Q: What does DFT-LDA give for Ru3Rh (Pmm2)?
A: The near-Fermi-level density of states (DOS, window half-width ≈ 0.2 eV) is 0.927 states/eV per atom.

Task: estimate the PBE+D3(BJ) result for W2MoReS8 (Imm2) (uniaxially strained by -2.4% along [100]).
Answer: calculated band gap Eg 0.00 eV

Task: estimate the rigid-ion Morse (force field) result for cubic BaZrO3 (Pm-3m) (-2.4% uniaxial strain along [111]) (remark: without LO-TO splitting).
Answer: highest optical phonon frequency at Γ 838 cm⁻¹
Experiment gives unstrained BaZrO3 (cubic perovskite, Pm-3m) a highest zone-centre phonon of 516 cm⁻¹ (single crystal, infrared reflectivity with Kramers-Kronig analysis).

Task: estimate the RPBE result for otavite (CdCO3) ((0001)-plane biaxial strain: +1.5%).
Answer: mean atomic volume 12.7 A^3/atom
In the lab, unstrained CdCO3 (R-3c) shows a volume of 11.39 Å³/atom (diffraction).

Q: What does DFT (PBEsol) give for Co3PbN (Pm-3m)?
A: The K0 is 172 GPa.

Q: What does DFT (PBE) give for SrYGaO4 (I4mm) (at p = 12 GPa) (remark: doubtful)?
A: The directionally averaged hole effective mass (harmonic mean) is 1.401 m_e.

Task: estimate the DFT (PBEsol) result for θ-Al2O3 (C2/m).
Answer: static εr 8.8
As measured, Al2O3 (α, R-3c) has a static permittivity of 9.6 (at 1 MHz).

Q: What does r2SCAN meta-GGA give for Ni2TiVO6 (R3)?
A: The largest local spin magnetic moment μ_spin is 1.650 μ_B.

Q: What does DFT (PBE) give for TiIrO4 (Pmmm)?
A: The largest O–ligand distance in the first coordination shell is 2.016 Å.

Q: What does PBE0 give for AuAl5S8 (F-43m)?
A: The calculated Eg (direct) is 2.803 eV.

Task: estimate the SevenNet-l3i5 (machine-learned potential) result for Fe2Pt3Co3 (P4mm).
Answer: VRH shear modulus G 76.86 GPa, Hill-averaged Young's modulus 206.6 GPa, c11 317.0 GPa, c12 218.6 GPa, c13 185.8 GPa and c33 231.8 GPa

Task: estimate the DFT (PBE) result for Pt2VPdGe2Si2 (Pm) (remark: doubtful: it includes the strain energy of another functional's geometry).
Answer: ΔHf -0.41 eV/atom

Task: estimate the DFT (PBEsol) result for Cu.
Answer: DOS at the Fermi level 0.299 states/eV per atom and mean Fermi speed 10.89 10⁵ m/s

Task: estimate the DFT (PBE) result for ordered Sc0.5In0.5N (P4/mmm).
Answer: VRH shear modulus G 111.4 GPa, Hill-averaged Young's modulus 276.4 GPa, c11 354.0 GPa, c12 67.03 GPa and c13 120.0 GPa

Q: What does SevenNet-0 (machine-learned potential) give for TiPtSe2Te2 (Pm) (remark: doubtful: it includes the strain energy of another functional's geometry)?
A: The ΔHf is -0.63 eV/atom.

Task: estimate the DFT (PBEsol) result for TiTa2NbC4 (P2/m).
Answer: mean atomic volume 10.7 A^3/atom

Q: What does HSEsol give for BaSe (P63/mmc) (at 0.5 GPa, started as wurtzite)?
A: The calculated Eg (direct) is 3.147 eV.
In the lab, BaSe (NaCl type, Fm-3m) at ambient pressure shows a smallest direct gap of 3.66 eV (single crystal, 2 K, direct gap at X point).

Task: estimate the DFT (PBEsol) result for Ti2NBr (P-6m2) ((0001)-plane biaxial strain: +2%).
Answer: strain perpendicular to the (0001) plane -0.730 %

Task: estimate the DFT (PBEsol) result for NiAl (R-3m).
Answer: ρ 5.833 g/cm3, average distance from each atom to its closest neighbor 2.482 Å, a-axis length 2.700 Å, lattice constant c 11.59 Å and average distance from the Ni site to its 12 nearest neighbors 2.591 Å
Measurements on NiAl (B2, Pm-3m) find a density of 5.9 g/cm³ (approximate).

Task: estimate the LDA+U result for MnTiO4 (Cmmm) (remark: not the ground state).
Answer: largest local spin magnetic moment μ_spin 2.940 μ_B

Task: estimate the LDA+U result for TiTaO4 (Cmmm) (at 7.5 GPa).
Answer: magnetic moment per atom 0.09 μ_B/atom

Q: What does r2SCAN meta-GGA give for Mg5Zn2O7 (C2/m) (uniaxially strained by +3% along [010])?
A: The directionally averaged hole effective mass (harmonic mean) is 2.097 m_e, the elastic strain energy is 5.351 meV per atom and the uniaxial tensile stress (negative in compression) is 5.788 GPa.

Q: What does GFN1-xTB (tight binding) give for In7N2P3As2 (Cm) (under biaxial strain of -1.5% in the (010) plane, other dimensions fixed)?
A: The elastic strain energy is 4.239 meV per atom and the mean in-plane normal stress in the tension-positive convention is -1.959 GPa.

Task: estimate the DFT (PBEsol) result for D03 Fe3Al (at p = 5 GPa).
Answer: mean Fermi speed 2.301 10⁵ m/s and largest local spin magnetic moment μ_spin 2.260 μ_B
In the lab, Fe3Al (Fm-3m) at ambient pressure shows an ordered moment of 1.46 μB (for Fe, Fe II site, average).

Q: What does CHGNet 0.3.0+D3(BJ) (machine-learned potential) give for ordered Ta0.25Nb0.75N (Pmm2) (uniaxially strained by +1.5% along [010])?
A: The mean atomic volume is 10.9 A^3/atom.

Q: What does DFT (PBEsol) give for Co5Pd (P-3m1)?
A: The a-axis length is 2.529 Å, the lattice constant c is 24.31 Å, the ρ is 9.895 g/cm3 and the average distance from each atom to its closest neighbor is 2.440 Å.

Q: What does r2SCAN meta-GGA give for CuGaS2 (P3m1) (remark: doubtful: it includes the strain energy of another functional's geometry)?
A: The ΔHf is -0.62 eV/atom.

Task: estimate the rev-vdW-DF2 result for Ge2GaSbTe5 (Cm).
Answer: mean atomic volume 30.0 A^3/atom

Task: estimate the DFT (PBE) result for LaYO3 (P3m1).
Answer: mean atomic volume 15.3 A^3/atom

Q: What does DFT (PBEsol) give for orthorhombic BaBr2 (Pnma)?
A: The a-axis length is 8.154 Å, the cell parameter along the b axis is 4.902 Å, the lattice constant c is 9.830 Å, the ρ is 5.023 g/cm3 and the average distance from each atom to its closest neighbor is 3.237 Å.
In experiments on it, a = 8.276, b = 4.956, c = 9.919 Å (quoted from Brackett et al., on the paper's own axes) and the density is 4.781 g/cm³ (orthorhombic, 298 K).

Q: What does DFT (PBE) give for KNaNiF4 (Fmm2) (under biaxial strain of +2% in the (110) plane, other dimensions fixed)?
A: The largest local spin magnetic moment μ_spin is 1.592 μ_B, the elastic strain energy is 2.643 meV per atom and the mean in-plane normal stress in the tension-positive convention is 1.840 GPa.

Task: estimate the HSE06@PBE result for InAlO3 (R32) (+2.25% uniaxial strain along [1-100], other dimensions held).
Answer: calculated band gap Eg 3.93 eV